DFT results

| compound | symmetry | case | theory | volume [Å³ per atom] | experiment |
|---|---|---|---|---|---|
| CuZn6Be8InS16 | R3m, #160 | - | r²SCAN | 17 | - |
| Zr13C8Se8 | R-3m, #166 | - | r²SCAN | 18 | - |
| Mn3Fe9Co | P1 | - | r²SCAN | 12 | - |
| Ca3Mg5S8 | R-3m, #166 | - | r²SCAN | 20 | - |
| KXe34Cl | P-6m2 | - | rev-vdW-DF2 | 57 | - |
| NbVO5 | P21/m, #11 | no spin | r2SCAN+rVV10 | 13 | - |
| monoclinic Ag3VO4 | - | - | HSE06 | 15 | volume = 14.55 Å³/atom (153 K, diffraction) |
| Ag2GaBO4 | Pc, #7 | - | r²SCAN | 11 | - |
| HfSi | Cmcm | - | PBEsol | 17 | HfSi (Pnma): volume = 16.97 Å³/atom (diffraction) |
| GdBi23TeSe29S6 | Cm, #8 | - | r2SCAN+rVV10 | 30 | - |
| GeB31CN31 | R3m, #160 | - | r²SCAN | 6 | - |
| Hf3Cd4B4 | P-3m1, #164 | - | r²SCAN | 15 | - |
| In2W2N3 | P-6m2 | - | r2SCAN+rVV10 | 13 | - |
| ordered Zr0.5Ti0.5N | P63/mmc, #194 | - | r²SCAN | 11 | - |
| Ba4AcIn2SnO10 | P4/mmm, #123 | - | r²SCAN | 17 | - |
| Sc3Sn4N2 | P-3m1, #164 | no spin | r2SCAN+rVV10 | 19 | - |
| V3Mo2Re4N8 | P-6m2, #187 | - | r²SCAN | 10 | - |
| Ba2CoSbO6 | Amm2, #38 | - | r2SCAN+U | 14 | - |
| Ti2OsAl | Pmma, #51 | - | r²SCAN | 15 | - |
| CaYSi2Te6 | P-1 | - | r2SCAN+rVV10 | 30 | - |
| FeB-type YNi | Pnma | - | r²SCAN | 20 | volume = 20.34 Å³/atom (diffraction) |
| Pd4Au3Bi | I4/mmm, #139 | - | r2SCAN+rVV10 | 17 | - |
| Ni3Pt8Cu | P-3m1, #164 | - | r²SCAN | 14 | - |
| Sm3NiAl3Si2 | P-62m | - | r²SCAN | 20 | - |